1. CsKGe2Cl6 (space group P4/mmm): PET-OMat-S+D3(BJ) (machine-learned potential) volume 29 Å³ per atom
2. tetragonal ScNbSn4 (space group I422, no. 97), -1.5% biaxial strain parallel to (110): MACE-MPA-0 (machine-learned potential) volume 23 Å³ per atom
3. monoclinic SnSiO4 (space group C2, no. 5), +3% biaxial strain parallel to (100): DFT (PBE) volume 19 Å³ per atom
4. hcp Ag (space group P63/mmc), started as hcp: MACE-MPA-0 (machine-learned potential) volume 18 Å³ per atom; vs lab value: volume = 17.81 Å³/atom (diffraction)
5. orthorhombic IrPtSi2 (space group Pmn21, no. 31), uniaxial strain ε = -2.25% along [010]: DFT (PBEsol) volume 14 Å³ per atom
6. hexagonal AlB2As3 (space group P-6m2, no. 187): DFT-LDA volume 17 Å³ per atom
7. MgHg3S2Te2 (space group P3m1): DFT (PBE) volume 31 Å³ per atom
8. NaLi2Bi3S6 (space group C2/m): PBE+D4 volume 22 Å³ per atom
9. trigonal AlB2P2Sb (space group P3m1, no. 156): PBE+D3(BJ) volume 17 Å³ per atom
10. orthorhombic Ti3TaAl8 (space group Imm2, no. 44), +2% biaxial strain parallel to (010): PET-OMat-S (machine-learned potential) volume 16 Å³ per atom
11. CsYHgSe3 (space group Cmcm), +2% biaxial strain in the (001) plane: DFT (PBEsol) volume 32 Å³ per atom; vs lab value: unstrained CsYHgSe3 (Cmcm): volume = 30.65 Å³/atom (153 K, diffraction)
12. monoclinic YGaAl2N4 (space group C2/m, no. 12), uniaxial strain ε = +1% along [100]: DFT-LDA volume 10 Å³ per atom